TiVS2 (space group P-31m) by MACE-MPA-0 (machine-learned potential) → atomic volume 14.0 Å³/atom
ScZrFeGe2 (space group C2/m) by r2SCAN → atomic volume 16.8 Å³/atom
rutile VO2 (space group P42/mnm) by PBEsol → atomic volume 9.6 Å³/atom [experimental value: volume = 9.77 Å³/atom (diffraction)]
SiO2 (space group P21/c), ε_biax = -2% in the (001) plane by PBEsol → atomic volume 15.8 Å³/atom [experimental value: unstrained SiO2 (P3121): volume = 12.62 Å³/atom (diffraction)]
alpha-TeO2, uniaxial strain ∥ [001]: +1% by SevenNet-0 (machine-learned potential) → atomic volume 15.9 Å³/atom [experimental value: unstrained TeO2 (P41212): volume = 14.66 Å³/atom (diffraction)]
HgTe (space group P63/mmc), under 2 GPa pressure by PBEsol → atomic volume 32.0 Å³/atom [experimental value: HgTe (F-43m) at ambient pressure: volume = 33.85 Å³/atom (diffraction)]
CaWO4 (space group I41/a) by LDA → atomic volume 12.2 Å³/atom [experimental value: volume = 13.03 Å³/atom (diffraction)]
GeSiC (space group Ima2), under 1.5 GPa pressure by HSE06 → atomic volume 13.3 Å³/atom
ordered Mg0.25Cd0.75Se0.5Te0.5 (space group Cmmm) by PBEsol → atomic volume 24.5 Å³/atom
Zr2MoSi2 (space group C2/m) by MACE-MPA-0 (machine-learned potential) → atomic volume 17.6 Å³/atom
YAu (space group Cmcm) by HSE12s → atomic volume 24.0 Å³/atom [experimental value: YAu (Pm-3m): volume = 22.54 Å³/atom (diffraction)]
Zn2N (space group P42/mnm) by SCAN → atomic volume 12.4 Å³/atom